Computed values

r2SCAN meta-GGA gives the (112) surface of TaNi4Be (P4/nmm) (no spin) a surface energy of 2.70 J/m².

r2SCAN meta-GGA predicts that C5 Sc4 Ta2 (P1, #1) has an energy above competing phases of -13 meV/atom.

r2SCAN meta-GGA gives Ga3 Ir2 Ta10 (Pnnm, #58) a formation energy of -0.41 eV per atom.

r2SCAN meta-GGA gives Ti8Ta17W7 (Fm-3m) a volume of 17.3 Å³ per atom.

r2SCAN meta-GGA predicts that a (0 0 1)-oriented surface of Ca2 Cl4 I1 Li1 (P$\bar{1}$, #2) has an ionization energy of 7.53 eV.

r2SCAN+rVV10 gives a (1 2 0)-oriented surface of thallium metavanadate (TlVO$_3$) (Pbcm, #57) a surface energy of 0.36 J/m².

When GeS (Pnma) is measured, the volume is 20.54 Å³/atom (diffraction). r2SCAN+rVV10 gives germanium monosulfide (GeS) (Ama2, #40) a volume of 21.6 Å³ per atom.

r2SCAN+rVV10 predicts that O3 Rb1 W1 (P6$_3$/mmc, #194) has a shear modulus of 58 GPa and a Young's modulus of 148 GPa.

r2SCAN's bands and phonons, by Fröhlich's formula predicts that In1 Li1 Mg1 Te3 (Cc, #9) has a Fröhlich coupling α of the more strongly coupled carrier, with r2SCAN's phonons of 1.1.

r2SCAN+rVV10 gives InRh3Te2S3 (Pca21) a volume of 18.6 Å³ per atom.

In the lab, ZnSe (F-43m) shows a volume of 22.55 Å³/atom (diffraction). r2SCAN+rVV10 gives zinc selenide (ZnSe) (Pnnm, #58) a volume of 22.6 Å³ per atom.

r2SCAN meta-GGA predicts that a (3 0 1)-oriented surface of In4 Pt2 Zr5 (Pnma, #62) has a work function of 4.01 eV.

HSE06 hybrid DFT predicts that Ag23Hg(AsO4)7(SO4) (C2) has a magnetic moment of 0.00 μB per atom.

Experimentally, HgS (P3221) has a bulk modulus of 19.4 GPa (powder, high-pressure X-ray diffraction to 20 GPa). r2SCAN+rVV10 predicts that β-mercury sulfide (F$\bar{4}$3m, #216) has a bulk modulus of 62 GPa.

r2SCAN meta-GGA gives a neutral missing tellurium atom (V$_\text{Te}$) in Li4 Mg2 Si1 Te2 (P$\bar{3}$m1, #164) (Te-rich conditions) a formation energy of 4.17 eV.

r2SCAN meta-GGA gives a (0 4 1)-oriented surface of Ga2 Ir1 Zr1 (Cmcm, #63) a surface energy of 1.68 J/m².

Experimentally, GeO2 (phase not stated) has a density of 4.228 g/cm³ (given as specific gravity) and a cohesive energy of 340.9 kcal/mol (atomization energy per formula unit). r2SCAN meta-GGA gives germanium dioxide (GeO$_2$) (Ia$\bar{3}$, #206) a density of 4.38 g/cm³, an energy above competing phases of 178 meV/atom and a cohesive energy of 4.83 eV/atom.

r2SCAN meta-GGA gives a (02$\bar{2}$1)-oriented surface of Cl2 H6 Li3 O6 Sb1 (R$\bar{3}$m, #166) an ionization energy of 7.79 eV.

r2SCAN+rVV10 predicts that a (0 0 1)-oriented surface of Ge1 H2 O6 Te1 (P1, #1) has a surface energy of 0.39 J/m².

r2SCAN meta-GGA gives Pt4 Sr1 Th1 (F$\bar{4}$3m, #216) a volume of 19.7 Å³ per atom.

a hydrogen-like model (on r2SCAN+rVV10's band mass) gives a fluorine substitutional on oxygen (F$_\text{O}$) in Cd3 O4 Zn1 (Pmn2$_1$, #31) (remark: a hydrogen-like estimate) a dopant donor level below the conduction-band bottom of 0.01 eV and a defect's deepest level, from the nearer band edge of 0.01 eV.

r2SCAN+U gives Na15W4O20 (P-1) a volume of 12.3 Å³ per atom.

r2SCAN meta-GGA predicts that Sc3SiB6 (Imma) has a density of 3.48 g/cm³, an energy above competing phases of 71 meV/atom, a cohesive energy of 6.13 eV/atom and a states at Fermi level of 0.30 per eV per atom.

r2SCAN meta-GGA predicts that Al1 Ba2 Li1 O4 (P2$_1$, #4) has a density of 5.05 g/cm³ and a cohesive energy of 5.47 eV/atom.